Within PET-OMAD-S (machine-learned potential), CuAu-ordered CuInS₂ (biaxially strained by +1.6% in the (001) plane) is found to have a volume per atom of 21.0 A^3/atom. Experiment gives unstrained CuInS2 (I-42d) a volume of 21.22 Å³/atom (diffraction).